V6MnCo [Amm2] by r2SCAN+rVV10 -> volume 12.1 Å3/atom
In3Ga2BSb6 [P3m1], biaxially strained by +2% in the (11-20) plane by PET-OMat-S (machine-learned potential) -> volume 32.0 Å3/atom
Nb4Co3Ni3Al2 [Pm] by PET-OMat-S (machine-learned potential) -> volume 13.4 Å3/atom
Au2CuIn4 [R-3m] by BEEF-vdW -> volume 23.9 Å3/atom
cubic In2Ge2O7, biaxially strained by -1.5% in the (111) plane by r2SCAN -> volume 10.4 Å3/atom [lab value: unstrained In2Ge2O7 (C2/m): volume = 12.54 Å³/atom (diffraction)]
Al4InGaP4As2 [Cm] by PBEsol -> volume 22.0 Å3/atom
TiPdZn6 [C2/m] by PET-OMAD-S (machine-learned potential) -> volume 14.1 Å3/atom
MgIrRhAl [F-43m] by r2SCAN -> volume 13.8 Å3/atom
CoPd2PtTe6 [R-3] by PBEsol -> volume 22.3 Å3/atom
Fr2AgCl6 [Fm-3m] by r2SCAN -> volume 31.2 Å3/atom
YGeTaO6 [P4_2nm] by SevenNet-0 (machine-learned potential) -> volume 12.2 Å3/atom
ordered PtNiGe1.5Si0.5 [Pm] by PBEsol -> volume 14.4 Å3/atom